Compound	Space group	System	Functional	Remark	Result	measured
BaLaFeTaO6	Cm	on the lattice of BaLaFeBiO6	PBEsol	-	total magnetic moment per atom 0.40 μB per atom	-
full-Heusler FeCo2Ge	-	-	CHGNet 0.3.0 (machine-learned potential)	-	mean atomic volume 11.7 Å^3/atom	-
rocksalt gallium mononitride	Fm-3m	-	r²SCAN+SOC	-	mean atomic volume 9.4 Å^3/atom	GaN (P63mc): volume = 11.52 Å³/atom (diffraction)
Au2CuSnTe4	I-42m	-	PET-MAD-S 1.6 (machine-learned potential)	-	wavenumber of the lowest-lying optical phonon at the Brillouin zone centre (negative if imaginary) 36.12 cm-1	-
TiRu2Ni	P4/mmm	on the lattice of WRu2Ni	WC	-	total magnetic moment per atom 0.00 μB per atom	-
NiFe2Se4	C2/m	-2.25% biaxial strain in the (001) plane	r²SCAN-L	-	total magnetic moment per atom 0.59 μB per atom	-
MgZn6S6Se	R3m	at 0.5 GPa	r2SCAN	-	mean atomic volume 20.3 Å^3/atom	-
Cs2Rb2KCuAs2	R-3m	-	PBEsol	-	conduction-band effective mass 0.19 m0	-
IrNiZn6	Pmm2	-	MACE-MPA-0 (machine-learned potential)	-	Voigt–Reuss–Hill shear modulus 40.40 GPa; polycrystalline Young's modulus (Hill) 108.9 GPa; Poisson's ratio (Hill) 0.348; longitudinal sound speed in the polycrystalline material 4.205 km s⁻¹; S-wave velocity of the polycrystalline material 2.033 km s⁻¹; θD from the mean sound velocity 284.6 K	-
C16H8S3	P212121	-	vdW-DF-cx	doubtful: it includes the strain energy of another functional's geometry	formation enthalpy 0.09 eV/atom	-
CuCo	Pmma	-	PBEsol	-	density 9.319 g/cm3; nearest-neighbor distance averaged over all atoms 2.406 Å; cell parameter a 4.077 Å; b-axis length 2.423 Å; cell length c 4.418 Å; average of the 12 shortest interatomic distances from the Co site 2.490 Å	-
CeFeGe2	Cmcm	-	r²SCAN+rVV10	-	formation enthalpy -0.40 eV/atom	-